Simulation summary

In the lab, unstrained Nb3Ir (Pm-3n) shows a volume of 16.92 Å³/atom (diffraction). We ran PET-OMAD-S (machine-learned potential) on Nb3Ir (#223) (ε_biax = -2.4% in the (001) plane) and found that its mean atomic volume is 16.2 Å³/atom.
We ran SevenNet-0 (machine-learned potential) on La2MoFeSi2 (P-4m2) and found that its ΔHf is -0.58 eV atom⁻¹.
When AuAlSe2 (#156) is calculated with r2SCAN, the density of states within about 0.2 eV of the Fermi energy is 0.161 states/eV per atom and the average band velocity magnitude at EF is 3.526 10⁵ m/s.
We ran PET-OMAD-S (machine-learned potential) on Y2AlBN4 (#8) and found that its lowest zone-center optical phonon frequency (negative if imaginary) is -522.2 cm^-1.
In the lab, unstrained CsAu (Pm-3m) shows a volume of 38.60 Å³/atom (293 K, diffraction). We ran PBE on CsCl-type cesium auride (#221) (under uniaxial strain of -1% in the [110] direction) and found that its mean atomic volume is 41.6 Å³/atom.
When CaSn2ZnSe4 (#99) is calculated with rev-vdW-DF2, the density of states within about 0.2 eV of the Fermi energy is 0.234 states/eV per atom.
In the lab, SrH2 (orthorhombic, Pnma) shows a density of 3.26 g/cm³. When SrH2 (Fm-3m) is calculated with r2SCAN, the cell length a is 5.860 angstrom, the calculated density is 2.959 g/cm3 and the average nearest-neighbor distance is 2.537 angstrom.
We ran PBEsol on Y2AlInN4 (#160) and found that its elastic constant C13 is 96.34 GPa, its elastic constant C33 is 361.4 GPa, its elastic constant C44 is 93.60 GPa, its Poisson's ratio from the Hill-averaged bulk and shear moduli is 0.280, its isotropic aggregate VP is 7.001 km/s and its transverse sound velocity vt of the polycrystalline aggregate is 3.868 km/s.
We ran PET-OMat-S (machine-learned potential) on ScGe2SbSe5 (P3m1) (remark: doubtful: it includes the strain energy of another functional's geometry) and found that its ΔHf is -0.62 eV atom⁻¹.
We ran PBE on RuCoAl (#107) and found that its calculated E_gap is 0.00 eV.
When ZrSe3 (P21/m) is measured, the volume is 23.89 Å³/atom (diffraction). When ZrSe3 (P21/m) is calculated with GFN1-xTB (tight binding), the mean atomic volume is 22.0 Å³/atom.
When Fe4Ni3 (#71) is calculated with MEAM (force field), the lowest zone-center optical phonon frequency (negative if imaginary) is -37.22 cm^-1.
When TaW2N3 (R32) (+3% biaxial strain in the (0001) plane) is calculated with PBE, the calculated E_gap is 0.00 eV.
We ran PET-OMat-S (machine-learned potential) on zinc-blende SiGe (#216) and found that its ΔE relative to the Pmma configuration is 6.577 meV atom⁻¹.
When BaB2ZrO6 (#148) (-3% biaxial strain in (0001), no Poisson relaxation) is calculated with HSE06@PBE, the calculated E_gap is 6.99 eV.
When Sn2GeSe3 (#164) (ε_biax = -2.25% in the (0001) plane) is calculated with MACE-MPA-0 (machine-learned potential), the mean atomic volume is 25.4 Å³/atom.
We ran PET-OMat-S (machine-learned potential) on LiPd2Mg (#225) and found that its mean atomic volume is 14.9 Å³/atom.
When Ca3CdCu2O6 (#10) is calculated with SevenNet-0 (machine-learned potential), the modulus of rigidity (Hill average) is 46.48 GPa and the Young's modulus (Voigt–Reuss–Hill average) is 121.6 GPa.
We ran r²SCAN+D3(BJ) on HAlO2 (#59) (remark: doubtful: it includes the strain energy of another functional's geometry) and found that its structural energy difference relative to the Pnma form is 53.24 meV atom⁻¹.
When Sn2HfSiO8 (#5) is calculated with PBE (remark: doubtful), the orientationally averaged effective hole mass (harmonic average) is 7.476 m_e.
We ran revPBE+D3(BJ) on Zn4SiGe3N8 (#1) (under uniaxial strain of +1.2% in the [010] direction) and found that its calculated E_gap is 2.13 eV.
We ran r2SCAN on MoSiC2 (#156) (ε_biax = +1% in the (10-10) plane) and found that its lowest zone-center optical phonon frequency (negative if imaginary) is 166.3 cm^-1.
We ran WC on a sheet of SnZr2S6 and found that its valence band maximum below the vacuum level is 6.58 eV.
When HfNb2N3 (#10) is calculated with PET-OMat-S (machine-learned potential) (remark: without LO-TO splitting), the top zone-centre optical mode is 533 cm^-1.
When nickel bromide (#164) (relaxed from the octahedral 1T phase) is calculated with r2SCAN, the magnetization M is 0.67 μB/atom.
We ran PBE+D4 on CsLi2Sb (#225) and found that its lowest zone-center optical phonon frequency (negative if imaginary) is 67.79 cm^-1.
We ran PET-OMAD-S (machine-learned potential) on Na2CuInP2 (#115) and found that its ΔHf is -0.27 eV atom⁻¹.
We ran MACE-MPA-0 (machine-learned potential) on Na2Mn3NbO8 (#166) (remark: not the ground state; without LO-TO splitting) and found that its top zone-centre optical mode is 635 cm^-1.
We ran PET-OMAD-S (machine-learned potential) on ScAlN2 (#187) (remark: without LO-TO splitting) and found that its top zone-centre optical mode is 673 cm^-1.
We ran PBEsol on Cs2CuScCl6 (#164) (ε_biax = -1% in the (11-20) plane) and found that its electron band mass is 1.44 m_e.
When GaAl6As5Sb2 (#160) is calculated with revPBE+D3(BJ), the mean atomic volume is 24.0 Å³/atom.
As measured, Ir (Fm-3m) has a C44 of 256 GPa (single crystal, 300 K), a Poisson's ratio of 0.26 (fcc, 293 K), a longitudinal speed of sound of 5.416 km/s (cubic, 0 K), a transverse speed of sound of 3050 m/s (fcc) and a Debye temperature of 420 K (low-temperature value). When fcc iridium (#225) is calculated with PBEsol, the elastic constant C44 is 281.2 GPa, the Poisson's ratio from the Hill-averaged bulk and shear moduli is 0.241, the isotropic aggregate VP is 5.593 km/s, the transverse sound velocity vt of the polycrystalline aggregate is 3.265 km/s and the θD^el is 446.8 K.